compound & space group & system & functional & result & experimental value \\
\hline
beta-magnesium molybdate & - & gap: G0W0, wavelength: 589, thickness: 500 & r2SCAN with independent particles and G0W0's gap, at 589 nm & refractive index at 589 nm, if that lies below the direct gap 1.85; birefringence at 589 nm, if that lies below the direct gap 0.028 & - \\
Tl2In17 & R-3m & - & r2SCAN, with independent particles & film's extinction coefficient k at 248 nm 2.32; film's refractive index n at 248 nm 0.35 & - \\
Ag$_{3}$PbF$_{6}$ & Cmmm & - & r2SCAN & formation energy -1.60 eV/atom & - \\
MnAs$_{2}$O$_{6}$ & P$\bar{3}$1m & - & r2SCAN+U & density 5.29 g/cm³; energy above competing phases -57 meV/atom & - \\
ordered Mg$_{0.25}$Hg$_{0.75}$Te & P$\bar{4}$3m & - & r2SCAN+rVV10 & calculated band gap 0.37 eV & - \\
calcium plumbate & Pbam & - & DD-r2SCANH with spin-orbit coupling & calculated band gap 3.61 eV & band gap 2.94 eV (orthorhombic, powder) \\
Cd4ZnO5 & I-4 & - & r2SCAN & lattice thermal conductivity in its best direction at 300 K by the Boltzmann equation in r2SCAN 7.97 W/(m K) & - \\
LiBiF4 & I41/a & (213) surface & r2SCAN & surface energy 0.46 J/m2 & - \\